First-principles data

PET-MAD-S 1.6 (machine-learned potential) run on Ga2AlAs2Sb (space group I-4m2, no. 119) finished: average volume per atom = 25 Å3/atom
optB88-vdW run on AlTaSe4 (space group P-6m2), at 0.5 GPa finished: average volume per atom = 22 Å3/atom
DFT (PBE) run on VCo2Si (space group Fm-3m) finished: average volume per atom = 11 Å3/atom
MACE-MPA-0 (machine-learned potential) run on TaTi3Si2Ge2 (space group Pmmm, no. 47), -3% biaxial strain parallel to (100) finished: average volume per atom = 15 Å3/atom
DFT (PBE) run on LaYAl2O6 (space group R32, no. 155), -2% axial strain in the [0001] direction finished: average volume per atom = 11 Å3/atom
DFT (PBE) run on Cd2HgS3 (space group P3m1, no. 156), -1% biaxial strain parallel to (0001) finished: average volume per atom = 26 Å3/atom
MACE-MPA-0 (machine-learned potential) run on Ga4AsSb3 (space group Fmm2, no. 42) finished: average volume per atom = 28 Å3/atom
GFN1-xTB (tight binding) run on Ga3NO3 (space group P6_3/m, no. 176), -1.2% biaxial strain parallel to (10-10) finished: average volume per atom = 14 Å3/atom
SevenNet-0 (machine-learned potential) run on TaNb3C4 (space group Pm-3m, no. 221) finished: average volume per atom = 11 Å3/atom
PET-OMat-S (machine-learned potential) run on CsPt2Se3 (space group R-3m, no. 166) finished: average volume per atom = 30 Å3/atom
DFT-LDA run on 4H-ZnS (space group P63mc), started as P63mc (form 1) finished: average volume per atom = 19 Å3/atom; vs expt.: volume 19.81 Å³/atom (4-layer polytype, diffraction)
Tersoff (force field) run on Ge3Si (space group C2/m, no. 12), +1% axial strain in the [001] direction finished: average volume per atom = 22 Å3/atom